DFT results

DFT-LDA run on tetragonal ordered Mg₀.₅Cd₀.₅F₂ (space group No. 123) (remark: doubtful: it includes the strain energy of another functional's geometry) finished: mixing energy relative to CdF₂ and MgF₂ in the Fm3̄m structure = 31.50 meV atom⁻¹
DFT (PBEsol) run on trigonal Au₂Ag (space group No. 164), (0001) surface, thickness t = 21.1 Å finished: work function Φ = 5.1 eV
AM05 run on cubic Be₄NiSi (space group No. 216), Ge substitutional on Be, 1 in every 16 substituted finished: density of states N(E) averaged over approximately EF ± 0.4 eV = 0.267 states/eV per atom
r2SCAN+rVV10 run on HfS₂, 2D sheet finished: electron affinity (EA) = 5.0 eV
DFT (PBE) run on Ni (space group Fm-3m), (111) surface, 17.8 Å film finished: calculated band-gap energy = 0.0 eV [experiment: bulk Ni (Fm-3m): band gap 0 eV (a metal, no gap)]
HSE06@PBE run on rhombohedral SrPbF₄ (space group No. 166), (112̄0) surface, thickness t = 6.2 Å finished: ionization energy = 6.9 eV
DFT (PBEsol) run on trigonal ordered Cd₀.₂₅Zn₀.₇₅Te (space group No. 156), neutral vacancy on the Zn sublattice (site 2 of 3), pure-element reservoirs, 32-atom supercell finished: energy of formation = 2.2 eV
DFT (PBEsol) run on ThSi2-type BaGe₂ finished: atomic volume = 27 A^3/atom [experiment: volume 27.76 Å³/atom (diffraction)]